Computed values

Formula, Space group, System, Functional, Remark, Result, experimental value
KTlCl2, P-3m1, "(10-10) surface, 11.2 Å film", HSE06@PBE, -, ionization potential 6.8 eV, -
orthorhombic Si2P2O, "Cmc2_1, orthorhombic", "(010) face, 9.5 Å thick layer", GGA-PBE, -, electron affinity 4.2 eV, -
wurtzite AlN, -, "neutral O interstitial defect, 36-atom supercell, N-rich conditions", GGA-PBE, doubtful: it includes the strain energy of another functional's geometry, defect formation energy 1.8 eV, -
trigonal GeSi3, "P3m1, trigonal", "Mg incorporated on the Si sublattice (next to 1 Ge and 3 Si), site fraction 1/27", GGA-PBE, doubtful: it includes the strain energy of another functional's geometry, substitution energy 1.7 eV, -
trigonal MoTaS2Se2, "P3m1, trigonal", "neutral S-on-Se antisite defect (next to 3 Ta), cell size N_atoms = 24", vdW-DF-cx, -, density of states within about 0.4 eV of the Fermi level 0.354 states/eV per atom, -
orthorhombic Hg3CuS4, "Pmm2, orthorhombic", -, GGA-PBE, doubtful: it includes the strain energy of another functional's geometry, energy of formation -0.1 eV per atom, -
trigonal GaBSb2, "P3m1, trigonal", "(11-20) face, 7.9 Å thick layer", GGA-PBE, -, ionization potential 4.6 eV, -
monoclinic Sn4Se5S3, "Cm, monoclinic", "2D form, 2-layer", PBE+D3(BJ), doubtful, electron affinity 5.3 eV, -
TiTa2Al9, Fmmm, -, GGA-PBEsol, -, density of states within about 0.4 eV of the Fermi level 0.269 states/eV per atom, -
NiAs-type RhTe, -, "neutral Rh-on-Te antisite defect, cell size N_atoms = 32", GGA-PBEsol, -, density of states within about 0.4 eV of the Fermi level 0.693 states/eV per atom, -
tetragonal Al3BN4, "P-42m, tetragonal", "neutral vacant Al site (site 2 of 2), biaxially strained by +2.4% in the (001) plane, cell of 32 atoms", GGA-PBEsol, -, mean outward shift of the defect site's first shell of neighbours 0.190 Å; largest shift of a host atom 0.209 Å, -
monoclinic Ti3HfO8, "C2/m, monoclinic", "Ga incorporated on the Ti sublattice (site 2 of 2), 8.33% Ga substitution", GGA-PBEsol, -, lattice constant a 9.277 Å; lattice constant b 6.030 Å; lattice constant c 4.654 Å; mean distance from the doped site to its 6 nearest neighbours 1.990 Å; change in volume per atom 0.124 %, -
TaWO4, Cmmm, "(010) surface, 14.1 Å film", GGA-PBEsol, -, work function 4.9 eV, -
zinc-blende GaP, -, -, GGA-PBE, -, volume 21 Å³ per atom, volume 20.24 Å³/atom (diffraction)
SnSi2N4, P21/m, -, PBEsol+D3(BJ), -, theoretical band gap 2.3 eV, -
triclinic Ga4Ru3, "P-1, triclinic", "neutral vacant Ga site (6-fold site), cell size N_atoms = 35", r²SCAN, -, density of states within about 0.4 eV of the Fermi level 0.682 states/eV per atom, -
rhombohedral Ti3Hf2CN4, "R-3m, rhombohedral", "neutral vacant N site (next to 6 Ti), 40-atom cell, μi = μi(pure element)", optB88-vdW, doubtful: it includes the strain energy of another functional's geometry, defect formation energy 3.2 eV, -
MgBe2As2, P-3m1, "(11-20) surface, 7.5 Å film", LDA, -, electron affinity 4.0 eV, -
Sc2ZnGeO6, R3, -, GGA-PBE, -, elastic constant C13 48.26 GPa; elastic constant C33 111.7 GPa; elastic constant C44 57.35 GPa; Poisson's ratio (Hill average) 0.248, -
cubic TiSrO3, "Pm-3m, cubic", "Nb incorporated on the Ti sublattice, site fraction 1/7", GGA-PBEsol, -, substitution energy 1.1 eV, -
PtNi2, Immm, "neutral Pt-on-Ni antisite, 27-atom cell, Pt-rich", GGA-PBEsol, -, defect formation energy 0.1 eV, -
CuZnSSe, P3m1, "(11-20) surface, 7.6 Å film", GGA-PBE, -, density of states within about 0.2 eV of the Fermi level 0.485 states/eV per atom, -
PtPd3Ge2Si2, Pm, -, PET-OMat-S (machine-learned potential), -, shear modulus (Hill average) 53.21 GPa; Young's modulus (Hill average) 141.3 GPa; Poisson's ratio (Hill average) 0.328, -
trigonal AlGaInP3, "P3m1, trigonal", "neutral In-on-Al antisite defect, cell size N_atoms = 24", GGA-PBEsol, -, mean outward shift of the defect site's first shell of neighbours 0.123 Å; largest shift of a host atom 0.158 Å, -